Computed values

| compound | space group | functional | remark | result | expt. |
|---|---|---|---|---|---|
| β-MoB | Cmcm | DFT-r2SCAN | - | pressure dependence ∂ν_i/∂P of the highest-frequency vibration 3.6 cm-1/GPa; mode Grüneisen parameter γ of the highest optical phonon 1.65; lowest mode Grüneisen constant from 50 cm-1 upwards 1.56; B_0 323 GPa | MoB (I41/amd): bulk modulus 311 GPa (powder, angle-dispersive X-ray diffraction in a diamond anvil cell) |
| ZnMg2N2 | C2/m | DFT-r2SCAN | - | pressure dependence ∂ν_i/∂P of the highest-frequency vibration 5.9 cm-1/GPa; mode Grüneisen parameter γ of the highest optical phonon 0.80; lowest mode Grüneisen constant from 50 cm-1 upwards -0.1; B_0 93 GPa | - |
| dicobalt nitride (Co2N) | Pnnm | DFT-r2SCAN | - | pressure dependence ∂ν_i/∂P of the highest-frequency vibration 3.9 cm-1/GPa; mode Grüneisen parameter γ of the highest optical phonon 1.34; lowest mode Grüneisen constant from 50 cm-1 upwards 1.24; B_0 197 GPa | - |
| D022 Pd3V | - | DFT-r2SCAN | - | pressure dependence ∂ν_i/∂P of the highest-frequency vibration 2.7 cm-1/GPa; mode Grüneisen parameter γ of the highest optical phonon 2.31; lowest mode Grüneisen constant from 50 cm-1 upwards 2.2; B_0 183 GPa | Pd3V (alloy, Fm-3m): bulk modulus 179.7 GPa (ultrasonic sound velocities at 10 MHz) |
| InNi2La2 | P4/mbm | DFT-r2SCAN | - | pressure dependence ∂ν_i/∂P of the highest-frequency vibration 1.9 cm-1/GPa; mode Grüneisen parameter γ of the highest optical phonon 0.90; lowest mode Grüneisen constant from 50 cm-1 upwards 0.4; B_0 67 GPa | - |
| ZnGaON | Pca21 | DFT-r2SCAN | - | pressure dependence ∂ν_i/∂P of the highest-frequency vibration 5.1 cm-1/GPa; mode Grüneisen parameter γ of the highest optical phonon 1.22; lowest mode Grüneisen constant from 50 cm-1 upwards -0.8; B_0 170 GPa | - |
| CaGe3 | I4/mmm | DFT-r2SCAN | In frozen waves, with the same functional and other k-points, the mode nearest to the one at 25 cm⁻¹ lies at 45, so that frequency is doubtful | pressure dependence ∂ν_i/∂P of the highest-frequency vibration 6.5 cm-1/GPa; mode Grüneisen parameter γ of the highest optical phonon 1.56; lowest mode Grüneisen constant from 50 cm-1 upwards -1.2; B_0 54 GPa | - |
| Ti2Sn | P63/mmc | DFT-r2SCAN | - | pressure dependence ∂ν_i/∂P of the highest-frequency vibration 3.8 cm-1/GPa; mode Grüneisen parameter γ of the highest optical phonon 1.62; lowest mode Grüneisen constant from 50 cm-1 upwards 0.1; B_0 121 GPa | - |
| Zn2MgO3 | Imm2 | DFT-r2SCAN | - | pressure dependence ∂ν_i/∂P of the highest-frequency vibration 7.2 cm-1/GPa; mode Grüneisen parameter γ of the highest optical phonon 1.85; lowest mode Grüneisen constant from 50 cm-1 upwards -0.8; B_0 141 GPa | - |
| alpha-trizinc diphosphate | C2/c | DFT-r2SCAN | - | pressure dependence ∂ν_i/∂P of the highest-frequency vibration -4.6 cm-1/GPa; mode Grüneisen parameter γ of the highest optical phonon -0.12; B_0 30 GPa | - |
| perovskite NiLaO3 | R-3c | r2SCAN+U | In frozen waves, with the same functional and other k-points, the mode nearest to the one at 80 cm⁻¹ lies at 66, so that frequency is doubtful | pressure dependence ∂ν_i/∂P of the highest-frequency vibration 7.3 cm-1/GPa; mode Grüneisen parameter γ of the highest optical phonon 2.21; B_0 174 GPa | bulk modulus 188 GPa (powder, room-temperature measurement) |
| ruthenia (RuO2) | Pa-3 | DFT-r2SCAN | - | pressure dependence ∂ν_i/∂P of the highest-frequency vibration 3.5 cm-1/GPa; mode Grüneisen parameter γ of the highest optical phonon 1.50; B_0 264 GPa | bulk modulus 399 GPa (cubic Pa-3) |